First-principles data

| Formula | Symmetry | Case | Theory | Remark | Result | observed |
|---|---|---|---|---|---|---|
| RbPbI₂Br | Pmmm | - | DFT (LDA) | - | theoretical smallest direct gap 1.924 eV | - |
| Na₂LiFeF₆ | P3̄m1 | - | DFT-PBE | - | density 2.766 g/cm³; mean distance to the nearest neighbour 2.052 Å; lattice constant a 5.560 Å; lattice constant c 4.996 Å; mean distance from the Na site to its 12 nearest neighbours 2.857 Å | - |
| CuAl | Pm3̄m | - | MACE-MPA-0 (machine-learned potential) | without LO-TO splitting | highest zone-center phonon 224 cm⁻¹ | - |
| Sc₃Ga₂AlN₆ | Cm | at a pressure of 4 GPa | DFT-PBE | - | volume 12 Å³ per atom | - |
| wurtzite GaSb | P63mc | - | TPSS | - | theoretical band gap 0.2 eV | GaSb (P63mc): band gap = 0.84 eV (nanostructure, monochromated valence EELS onset) |
| Sr₂NbSnO₆ | P4/mmm | - | MACE-MPA-0 (machine-learned potential) | without LO-TO splitting | highest zone-center phonon 607 cm⁻¹ | - |
| AlLuO₃ | C2/m | - | mBJ | - | theoretical smallest direct gap 4.801 eV | - |
| TaVO5 | Pnma | -3.6% biaxial strain in the (001) plane | GLLB-SC | - | theoretical band gap 3.9 eV | - |
| CaLaCoO₄ | P2₁2₁2₁ | - | PBE+U | - | lattice constant a 5.683 Å; lattice constant b 6.902 Å; lattice constant c 10.67 Å | - |
| YGa₅N₆ | P3̄m1 | - | WC | doubtful: it includes the strain energy of another functional's geometry | formation energy -0.4 eV per atom | - |
| RuFe₆ | C2/m | +3% axial strain in the [010] direction | DFT (LDA) | - | density of states within about 0.2 eV of the Fermi level 1.016 states/eV per atom; spin polarisation near the Fermi level 24.26 %; largest spin moment on one atom 2.322 μB | - |
| LiBiTi₂O₆ | R3 | under biaxial strain of -1% in the (0001) plane | DFT-HSE06 | - | theoretical smallest direct gap 4.183 eV | - |
| D03 Fe₃Si | - | - | DFT-PBEsol | - | density of states within about 0.2 eV of the Fermi level 0.822 states/eV per atom; mean Fermi velocity 2.268 10⁵ m/s; spin polarisation near the Fermi level 2.38 %; largest spin moment on one atom 2.468 μB | ordered moment = 1.35 μB (DO3 ordered, for Fe, polarized neutron diffraction) |
| BaHfIr₆Si₄ | P6/mmm | - | DFT-PBEsol | - | volume 16 Å³ per atom | - |
| CsGeCl₃ | R3m | - | DFT-PBE | - | theoretical band gap 1.3 eV | - |
| CdZnSe₂ | P3m1 | - | PBE+D3(BJ) | - | elastic constant C33 102.7 GPa; elastic constant C44 15.08 GPa; Poisson's ratio (Hill average) 0.366; longitudinal speed of sound in a polycrystal 3.875 km/s; transverse speed of sound in a polycrystal 1.781 km/s; elastic Debye temperature 201.7 K | - |
| AlCd₂ | I4/mmm | - | AM05 | - | lowest optical phonon at the zone centre (negative if imaginary) 102.9 cm⁻¹ | - |
| MnFe₂Co | Pmmm | - | DFT-PBE | - | formation energy 0.0 eV per atom | - |
| KLaTi₂O₆ | I4̄2m | under biaxial strain of -0.8% in the (001) plane | DFT-PBE | - | volume 12 Å³ per atom | - |
| Mn₂CoNi | P4/mmm | - | WC | - | magnetic moment 2.2 μB per atom | - |
| CsCdCl₃ | Pm3̄m | in the CsCdBr₃ lattice | DFT-r2SCAN | - | shear modulus (Hill average) 10.05 GPa; Young's modulus (Hill average) 24.56 GPa; elastic constant C11 25.79 GPa; elastic constant C12 9.18 GPa; elastic constant C44 11.41 GPa | - |
| MnFePtNi₅ | Pmmm | - | MACE-MPA-0 (machine-learned potential) | without LO-TO splitting | highest zone-center phonon 277 cm⁻¹ | - |
| CdI₂ | - | freestanding sheet | DFT-HSE06 | - | ionization energy 6.9 eV | - |
| TaWCN | P4/mmm | - | PET-OMat-S (machine-learned potential) | without LO-TO splitting | highest zone-center phonon 555 cm⁻¹ | - |